| Compound | Space group | Theory | Result | experiment |
|---|---|---|---|---|
| Rb3ScF6 | Fm-3m | r2SCAN shifted to the HSE06 gap | n_∞ 1.43; ion-clamped dielectric constant 2.05; refractive index at 589 nm 1.44; Abbe value 87; E_onset (direct absorption, α = 1/μm) 8.46 eV; calculated absorption onset relative to the band gap 0.17 eV | - |
| KTlPbSe2 | No. 12 | r2SCAN shifted to the HSE06 gap+SOC | n_∞ 2.98; ion-clamped dielectric constant 8.87; refractive index at 589 nm 3.37; long-wavelength birefringence 0.581; birefringence Δn at 589 nm 0.584; E_onset (direct absorption, α = 1/μm) 1.30 eV | - |
| Dy4O4Se3 | No. 38 | r2SCAN shifted to the HSE06 gap | n_∞ 2.72; ion-clamped dielectric constant 7.41; refractive index at 589 nm 3.44; long-wavelength birefringence 1.250; birefringence Δn at 589 nm 2.680; E_onset (direct absorption, α = 1/μm) 2.30 eV | - |
| K6U5O15(AsO4)2 | No. 14 | r2SCAN shifted to the HSE06 gap+SOC | n_∞ 1.82; ion-clamped dielectric constant 3.31; refractive index at 589 nm 1.86; long-wavelength birefringence 0.072; birefringence Δn at 589 nm 0.051; Abbe value 25 | - |
| TlSc(SO4)2 | No. 164 | r2SCAN shifted to the HSE06 gap | n_∞ 1.66; ion-clamped dielectric constant 2.74; refractive index at 589 nm 1.68; long-wavelength birefringence 0.010; birefringence Δn at 589 nm 0.010; Abbe value 49 | - |
| M'-LuTaO4 | No. 13 | r2SCAN shifted to the HSE06 gap | n_∞ 2.06; ion-clamped dielectric constant 4.26; refractive index at 589 nm 2.10; long-wavelength birefringence 0.100; birefringence Δn at 589 nm 0.108; Abbe value 44 | electronic permittivity = 4.18 (M'-type fergusonite, P2/a, ceramic, 300 K, infrared reflectivity fit) |
| Ac2CuOsO8 | No. 2 | r2SCAN shifted to the HSE06 gap | n_∞ 3.50; ion-clamped dielectric constant 12.3; refractive index at 589 nm 2.77; long-wavelength birefringence 1.877; birefringence Δn at 589 nm 1.022; E_onset (direct absorption, α = 1/μm) 1.01 eV | - |
| RaRu2O6 | P-31m | r2SCAN shifted to the HSE06 gap | n_∞ 2.50; ion-clamped dielectric constant 6.25; refractive index at 589 nm 2.89; long-wavelength birefringence 0.460; birefringence Δn at 589 nm 0.734; E_onset (direct absorption, α = 1/μm) 2.32 eV | - |
| Sr2NiPoO6 | No. 12 | r2SCAN+U shifted to the HSE06 gap | n_∞ 2.26; ion-clamped dielectric constant 5.13; refractive index at 589 nm 2.54; long-wavelength birefringence 0.043; birefringence Δn at 589 nm 0.080; E_onset (direct absorption, α = 1/μm) 2.19 eV | - |
| LiTlPb2Br6 | No. 146 | r2SCAN shifted to the HSE06 gap+SOC | n_∞ 2.20; ion-clamped dielectric constant 4.83; refractive index at 589 nm 2.38; long-wavelength birefringence 0.018; birefringence Δn at 589 nm 0.018; E_onset (direct absorption, α = 1/μm) 2.53 eV | - |
| Ba4SbAsBr2 | No. 10 | r2SCAN+rVV10 shifted to the HSE06 gap | n_∞ 2.45; ion-clamped dielectric constant 6.00; refractive index at 589 nm 2.78; long-wavelength birefringence 0.037; birefringence Δn at 589 nm 0.090; E_onset (direct absorption, α = 1/μm) 1.59 eV | - |
| K2NiF4-type Sr2ZrO4 | - | r2SCAN shifted to the HSE06 gap | n_∞ 1.91; ion-clamped dielectric constant 3.64; refractive index at 589 nm 1.94; long-wavelength birefringence 0.041; birefringence Δn at 589 nm 0.043; Abbe value 38 | - |